Calculated properties

## GeSi7 [C2/m], +1.5% biaxial strain in the (010) plane
r2SCAN results
maximum first-shell bond length around germanium: 2.426 Å
strain along the (010) plane normal: -0.640 %

## ScIr$_2$ [Fd$\bar{3}$m, cubic], lattice fixed to that of ScNi$_2$
revPBE results
calculated band gap: 0.0 eV
expt.: unstrained ScIr2 (C15, Fd-3m): band gap 0 eV (a metal, no gap)

## Pb$_6$HgZnTe$_8$ [P2/m, monoclinic]
GFN1-xTB (tight binding) results
bulk elastic modulus: 82 GPa

## Pb2HfTiO6 [P4mm]
PW91 results
remark: doubtful
electron effective mass: 0.99 m_0

## Mg$_2$TiO$_4$ [Fd$\bar{3}$m, cubic], lattice fixed to that of Mg$_2$SiO$_4$
HSE06 results
calculated band gap: 6.5 eV

## InAlS3 [R-3c]
PBE results
formation energy per atom: -0.7 eV/atom

## alpha-cristobalite SiO$_2$ [P4$_1$2$_1$2, tetragonal], at p = 4 GPa
r²SCAN+D4 results
atomic volume: 12 Å^3/atom
expt.: SiO2 (P41212) at ambient pressure: volume 14.11 Å³/atom (10 K, diffraction)

## SrLa [Cmmm]
PET-MAD-S 1.6 (machine-learned potential) results
formation energy per atom: 0.1 eV/atom

## WReS$_4$ [P$\bar{6}$m2, hexagonal]
PBEsol results
remark: doubtful: it includes the strain energy of another functional's geometry
formation energy per atom: -0.6 eV/atom

## PbFI, 2D slab, +0.75% equibiaxial in-plane strain
PBE results
E(ε) − E(0): 0.388 meV atom⁻¹
mean in-plane stress (σ$_{xx}$ + σ$_{yy}$)/2 (negative in compression): 0.412 N/m

## ZrWGe [Ima2, orthorhombic], lattice fixed to that of ZrWSi
RPBE results
DOS within ~0.2 eV of E$_F$: 0.580 states/eV per atom

## Ge$_3$BiGaTe$_6$ [R3m, rhombohedral], (0001) in-plane biaxial strain of +2.4%, no out-of-plane cell relaxation
rev-vdW-DF2 results
remark: doubtful: the average over energy may be far from the value at the Fermi level itself, and can even change the other way
DOS within ~0.4 eV of E$_F$: 0.383 states/eV per atom

## HgZnTe$_2$ [P$\bar{4}$m2, tetragonal]
LDA results
remark: without LO-TO splitting
highest Γ-point phonon frequency: 183 cm^-1

## tetragonal perovskite BaTiO$_3$, +1.5% isotropic strain within the (001) plane
rSCAN results
calculated band gap: 2.2 eV
expt.: unstrained BaTiO3 (perovskite, P4mm): band gap 3.3 eV (approximate)

## MgLu2O4 [I4/mmm]
PBE results
directionally averaged hole effective mass (harmonic mean): 1.292 m_0

## MgSiN$_2$ [R3m, rhombohedral], +1.5% isotropic strain within the (0001) plane
SevenNet-0 (machine-learned potential) results
E(ε) − E(0): 5.140 meV atom⁻¹
average in-plane stress (σ$_{xx}$ + σ$_{yy}$)/2 (tensile > 0): 4.858 GPa

## Al2S3 [Cc]
HSE06@PBE results
calculated min. direct gap: 4.051 eV
expt.: Al2S3 (P61): band gap 4.1 eV

## Ni$_2$SeO [P4/mmm, tetragonal], at p = 7.5 GPa
LAK results
DOS within ~0.2 eV of E$_F$: 0.261 states/eV per atom
average electron speed at the Fermi level: 5.432 10⁵ m/s
DOS spin polarization near E$_F$: -31.36 %
largest single-site spin moment (m$_{max}$): 1.581 μ_B

## HfZrTi$_2$O$_8$ [C222, orthorhombic], +1.5% isotropic strain within the (001) plane
PET-MAD-S 1.6 (machine-learned potential) results
E(ε) − E(0): 3.306 meV atom⁻¹
average in-plane stress (σ$_{xx}$ + σ$_{yy}$)/2 (tensile > 0): 2.789 GPa

## PdNi$_3$Ge$_4$ [Pm, monoclinic]
LDA results
atomic volume: 14 Å^3/atom

## VN [P6$_3$mc, hexagonal], +1% isotropic strain within the (0001) plane
SCAN results
atomic volume: 11 Å^3/atom
expt.: unstrained VN (Fm-3m): volume 8.79 Å³/atom (diffraction)

## Sn$_2$Si$_3$C$_5$ [R3m, rhombohedral]
rev-vdW-DF2 results
DOS within ~0.2 eV of E$_F$: 0.142 states/eV per atom

## bcc Ag
PBE results
DOS within ~0.2 eV of E$_F$: 0.288 states/eV per atom
average electron speed at the Fermi level: 13.72 10⁵ m/s
elastic constant C$_{11}$: 82.46 GPa
elastic constant C$_{12}$: 91.45 GPa
elastic constant C$_{44}$: 52.83 GPa

## LiTl$_3$Ga$_3$Bi [P4mm, tetragonal], sheared by +2.4% between the [110] and [001] axes
SevenNet-0 (machine-learned potential) results
E(ε) − E(0): -0.138 meV atom⁻¹
stress in shear: 0.199 GPa